r²SCAN predicts that a neutral vacancy on the Pd sublattice (V_Pd) (site 2 of 3) in tetragonal palladium monosulfide (32-atom simulation cell, Pd-rich chemical potentials) (remark: doubtful: it includes the strain energy of another functional's geometry) has a formation energy E_f of 2.68 eV.
revPBE predicts that cassiterite (tin(IV) oxide) (remark: doubtful: it includes the strain energy of another functional's geometry) has an E_form of -1.31 eV/atom. Measurements on it find a formation enthalpy of -580.8 kJ/mol (cassiterite, 298 K).
r²SCAN predicts that the (1 1 0) tetragonal intermetallic MnFePtNi surface in #99 (5.7 Å thick film) has an average DOS within approximately ±0.2 eV of the Fermi level of 0.615 states/eV per atom, a spin polarisation in the vicinity of the Fermi level of -39.37 % and a maximum site-projected spin moment of 4.106 Bohr magnetons.
GLLB-SC gives trigonal magnesium cadmium zinc sulfide MgCd2ZnS4 in #156 an average electron effective mass of 0.21 m₀.
HSEsol predicts that Mo2Se3Te in Pmn21 has a calculated maximum bandgap in the neighbourhood of the Fermi energy of 1.156 eV and a calculated energy separation between the highest filled and lowest empty states of 1.156 eV. As measured, Mo2Se3Te (alloy, P63/mmc) has an optical gap of 1.42 eV (1 layer, photoluminescence peak).
vdW-DF2 predicts that NiCdSn2 in P-3m1 has an E_form of 0.04 eV/atom.
PBE+D3(BJ) gives monoclinic WSSe in #12 a mean interlayer d-spacing of 6.263 Å.
PBEsol predicts that a neutral vacancy on the K sublattice (V_K) in perovskite potassium trifluoromagnesate (supercell of 40 atoms) (remark: doubtful) has a total magnetic moment per cell of 0.190 Bohr magnetons and a maximum site-projected spin moment of 0.007 Bohr magnetons.